formula  space group  system  functional  remark  result  experimental value
ordered Cd0.5Hg0.5O  R-3m, No. 166  -  SevenNet-l3i5 (machine-learned potential)  -  atomic volume 17.4 Å3/atom  Cd0.5Hg0.5O (C2/m): volume = 15.04 Å³/atom (diffraction)
CdZn2O3  Pm  Fe substituting for Zn (site 2 of 4), 1 in 8  LDA  doubtful: the moment doesn't fit the electron count, so bands are partly filled on this k-mesh  total spin magnetic moment of the cell 4.564 μ_B; maximum local spin moment 3.881 μ_B  -
NaPS3  P2_1/m, No. 11  substitutional Cl on the S site (site 1 of 5), 1 in 24  EV93  -  calculated E_gap (HOMO-LUMO) 0.688 eV  -
AlZnNi4Hf2  P-3m1, No. 164  (10-10) surface plane, 7.0 Å film  r²SCAN  -  N(E) within ~0.2 eV of EF 0.545 states/eV per atom  -
AlIn3AsSb3  P3m1, No. 156  substitutional Sn on the Al site, 1 in 4  HSE06  -  ΔE_sub 0.73 eV  -
Mg2K2Si2O7  P-31m, No. 162  (10-10) surface plane, 8.8 Å film  sX-LDA  -  calculated Eg (direct) 4.725 eV  -
Pd2YSi  Pnma, No. 62  (100) surface plane, 3.6 Å film  r2SCAN+SOC  -  N(E) within ~0.2 eV of EF 0.657 states/eV per atom  -
Sc2LuRb3Po6  C2/m, No. 12  -  r2SCAN+D3(BJ)-ATM+SOC  -  ΔHf -1.13 eV atom⁻¹  -
InGa3Al4As8  Pm  neutral As-on-Ga antisite (site 1 of 3), 32-atom cell, from the pure elements  r²SCAN  -  energy of formation 2.17 eV  -
β-WB  -  (100) surface plane, 6.3 Å film  r2SCAN+rVV10  -  N(E) within ~0.2 eV of EF 0.402 states/eV per atom  -
Ag3O4  P21/c  (010) surface, 9.2 Å film  r²SCAN  -  E_vac − EF 6.21 eV  -
ordered Hf0.5Zr0.5S2  C2/c, No. 15  atomically thin sheet, 1 layer  HSE06+D3  -  calculated Eg (direct) 2.059 eV  -
MnNi5  Cmmm  (010) surface, 20.9 Å film  PBEsol  -  average distance from each atom to its closest neighbor 2.438 angstrom; extent of the slab's atomic coordinates along the surface normal 19.06 angstrom; shortest interatomic contact 2.404 angstrom  -
BiLa3O7  Cmcm, No. 63  substitutional Ca on the La site (7-fold site), 1 in 12  HSE06  -  ΔE_sub 3.94 eV  -
Ge2Si  P2/m  (100) surface, 10.3 Å film, hydrogen-capped  vdW-DF3-opt2  -  calculated VBM–CBM gap 1.12 eV  -
AlMnLa3S7  P6_3, No. 173  -  PBEsol  not the ground state  ΔHf -1.76 eV atom⁻¹  -
Co3Ru2  Immm, No. 71  (110) surface plane, 8.4 Å film  HSE06  doubtful: the cells may be in different spin or electronic states, so their differences needn't come from the stated change  E_vac − EF 4.76 eV  -
SnGe4SiN8  I-4, No. 82  substitutional Al on the Ge site, 1 in 8  r2SCAN0  doubtful  calculated largest spacing between adjacent energy levels near the Fermi level 2.437 eV  -
Al3CoMn2  P4/mmm, No. 123  substitutional Ge on the Al site (12-fold site), 1 in 12  LDA  -  N(E) within ~0.4 eV of EF 0.526 states/eV per atom; spin polarization near EF -29.99 %; total spin magnetic moment of the cell 18.26 μ_B; maximum local spin moment 2.423 μ_B  -
Cu2SrO3  Cmmm, No. 65  substitutional Hf on the Cu site, 1 in 12  r²SCAN  doubtful: two programs disagree under PBEsol  ΔE_sub -6.19 eV  -
Ca2Pd4SnGe3  C222  -  r2SCAN+SOC  -  N(E) within ~0.4 eV of EF 0.434 states/eV per atom  -
Nb2Te3  P21/m  (010) surface, 3.6 Å film  r²SCAN  -  CBM depth below vacuum 4.57 eV  -
La5NS4  R-3m, No. 166  (010) surface plane, 7.9 Å film  BLYP  -  N(E) within ~0.2 eV of EF 0.661 states/eV per atom  -
Ni6FeGe  P4/mmm, No. 123  neutral Ni antisite on the Ge site, 32-atom cell, from the pure elements  optB86b-vdW  doubtful: it includes the strain energy of another functional's geometry  energy of formation 1.07 eV  -
HfFe2F8  I-42m, No. 121  (110) surface plane, 3.5 Å film  r2SCAN+rVV10  doubtful: the cell isn't fully relaxed  CBM depth below vacuum 5.65 eV  -
LaNiO3  R-3c  -  TASK  -  net spin moment 0.20 μB per atom  -
GaIr2U2  P4/mbm, No. 127  -  MACE-MPA-0 (machine-learned potential)  -  arithmetic mean of the Voigt and Reuss shear moduli 35.74 GPa; Young's modulus (Voigt–Reuss–Hill average) 99.25 GPa; elastic stiffness coefficient c11 181.1 GPa; elastic stiffness coefficient c12 124.1 GPa; elastic stiffness coefficient c13 135.5 GPa; elastic stiffness coefficient c33 182.6 GPa  -
MoNb3S7Se  R3m, No. 160  neutral vacant S site (site 7 of 7), 36-atom cell, from the pure elements  optB88-vdW  doubtful: it includes the strain energy of another functional's geometry  energy of formation 2.80 eV  -
Cs5F4Cl  C2/m, No. 12  neutral interstitial H atom, 30-atom cell  r²SCAN  -  maximum local spin moment 0.036 μ_B  -
HfPd5Zn  P4/mmm  neutral Pd interstitial, 28-atom cell  r2SCAN+SOC  -  N(E) within ~0.4 eV of EF 0.459 states/eV per atom  -
Ca3CrN3  Cmcm  (001) surface, 7.5 Å film  LDA  -  E_vac − EF 2.39 eV  -
KBa2TlI6  R3  Cs substituting for Ba (site 1 of 2), 1 in 8  PBEsol  -  ΔE_sub 2.78 eV  -